DFT results

compound & symmetry & case & observed & theory & theoretical energy gap [eV] \\
\hline
MgAl2S4 & P-42m & - & MgAl2S4 (Pnma): band gap = 4.14 eV (single crystal, 300 K, optical energy gap) & HSE06 & 4.0 \\
tetragonal MgNa2SiSe4 & I-42m & - & - & HISS+SOC & 2.9 \\
In3AlN2P2 & Amm2 & - & - & PBEsol & 0.0 \\
tetragonal ordered MgSe0.5Te0.5 & P-4m2 & - & - & SCAN & 2.5 \\
LaTaO4 & Cmc21 & -1.2% biaxial strain in the (010) plane & - & r²SCAN+D3(BJ)-ATM & 4.0 \\
fluorite-type CoSi2 & Fm-3m & - & - & HLE17 & 0.0 \\
tetragonal ordered LaHg0.75Zn0.25 & P4/mmm & at p = 8 GPa & - & r2SCAN & 0.0 \\
monoclinic InGa2AlSb2As2 & Cm & - & - & r2SCAN & 0.5 \\
orthorhombic BFCl2 & Cmcm & at p = 1.5 GPa & - & RS-DDH & 9.0 \\
orthorhombic In2BiPO8 & Immm & - & - & HSE06 & 1.1 \\
L12 trinickel aluminide & - & +3.6% (110) biaxial strain, out-of-plane dimension fixed & unstrained Ni3Al (Cu3Au type, Pm-3m): band gap = 0 eV (a metal, no gap) & HISS & 0.0 \\
tetragonal dihafnium silicide & I4/mcm & - & - & HSEsol & 0.0 \\
rhombohedral thallium bismuth ditelluride & R3m & - & - & HISS & 1.0 \\
trigonal CdSbAs & P3m1 & - & - & HSE06 & 0.0 \\
scheelite-type calcium molybdenum oxide & I4_1/a & -2% equibiaxial strain in (001) & unstrained CaMoO4 (tetragonal scheelite, I41/a): band gap = 3.79 eV (powder, UV-vis diffuse reflectance) & RS-DDH & 5.8 \\
tetragonal Ta2Pd & P4/nmm & sheared by +0.75% between the [001] and [100] axes & - & r²SCAN+D3(BJ) & 0.0 \\